trigonal VHfSe4 in P-3m1 by HSE06+D3(BJ) → largest spin moment on one atom 1.343 μB
Li2MnBr4 in Cmmm by HSE06 hybrid DFT → largest spin moment on one atom 4.631 μB
trigonal LuGdO3 in P-3m1, 2 + 2 superlattice by r2SCANh → largest spin moment on one atom 6.776 μB
monoclinic FeZnNa2F6 in C2/m, 1 + 1 superlattice by GGA-PBEsol → largest spin moment on one atom 3.545 μB
tetragonal Eu4As2O in I4/mmm by HSE06 hybrid DFT → largest spin moment on one atom 6.937 μB
CoPd2InSb in P-6m2 by GAM (remark: doubtful) → largest spin moment on one atom 0.793 μB
cubic InCoMn2 in F-43m by HSE06 hybrid DFT (remark: not the ground state) → largest spin moment on one atom 4.085 μB
rutile-type CoF2 by r2SCAN meta-GGA → largest spin moment on one atom 2.775 μB [experimental value: ordered moment 2.57 μB (rutile, powder, for Co, neutron diffraction)]
tetragonal Am2O2BrCl in P4mm, 1 + 1 superlattice by HSE06 hybrid DFT → largest spin moment on one atom 5.974 μB
trigonal CdMnSe2 in P-3m1, 1 + 1 superlattice by r2SCAN meta-GGA → largest spin moment on one atom 4.342 μB
1T-MnSe2 by HSE06 hybrid DFT → largest spin moment on one atom 3.776 μB [experimental value: MnSe2 (cubic, Pa-3): ordered moment 5 μB (for Mn, 4.2 K)]
LaCmBr3Cl3 in P-6, 1 + 1 superlattice by r2SCAN meta-GGA → largest spin moment on one atom 6.539 μB